Simulation summary

## Ta2Nb2Ir5 [Immm]
HSE06 hybrid DFT results
energy of formation: -0.7 eV per atom

## TiCo, (001) film, about 8 Å thick, with Ir for the outermost Co
vdW-DF-cx results
density of states within about 0.2 eV of the Fermi level: 0.699 states/eV per atom

## Rh2Pd3, (0001) film, about 11 Å thick ({111} on the underlying cubic axes), with Co for the outermost Rh
r2SCAN meta-GGA results
net moment: 1.0 μB per atom

## Zn<sub>3</sub>GeTe<sub>2</sub>F<sub>6</sub> [C2], Bi<sub>Te</sub> defect, dopant: Bi, 12.5%
r2SCAN meta-GGA results
net spin moment of the cell: 1 μB
largest spin moment on one atom: 0.275 μB

## wolframite-type ScNbO4 [P2/c], Al substituting for Sc, 1 in 4
HISS results
computed widest gap near the Fermi level: 5.995 eV
computed gap between filled and empty levels: 5.995 eV
measured: undoped ScNbO4 (monoclinic wolframite-type, P2/c): band gap 4.8 eV (powder, UV-vis diffuse reflectance)

## Zr<sub>6</sub>MnS<sub>2</sub> [P31m], neutral Mn<sub>S</sub> defect, 27 atoms/cell
DFT (PBEsol) results
mean outward shift of the defect site's first shell of neighbours: 0.030 Å
largest shift of a host atom: 0.071 Å

## PtTa<sub>2</sub>Se<sub>6</sub>, neutral v<sub>Se</sub> defect (site 1 of 3) in a sheet, 27 atoms/cell
r2SCAN meta-GGA results
height between the outermost atoms: 4.194 Å
mean outward shift of the defect site's first shell of neighbours: -0.102 Å
largest shift of a host atom: 0.486 Å

## Mo<sub>2</sub>CuAl<sub>9</sub> [P312], neutral Cu<sub>Mo</sub> defect (next to 12 Al), 36 atoms/cell
DFT (PBEsol) results
density of states within about 0.4 eV of the Fermi level: 0.408 states/eV per atom

## YAuAl [Pnma]
r2SCAN meta-GGA results
volume: 21 Å³ per atom

## Ba<sub>2</sub>Al(10-10) [P-62m], t<sub>film</sub> = 7.6 Å
DFT-LDA results
density of states within about 0.2 eV of the Fermi level: 1.188 states/eV per atom

## cubic zinc peroxide(001), t<sub>film</sub> = 4.9 Å
HSE12 results
ionization potential: 6.6 eV

## SrSiAs<sub>2</sub>(110) [I-42d], t<sub>film</sub> = 12.6 Å
r2SCAN meta-GGA results
computed smallest direct gap: 1.597 eV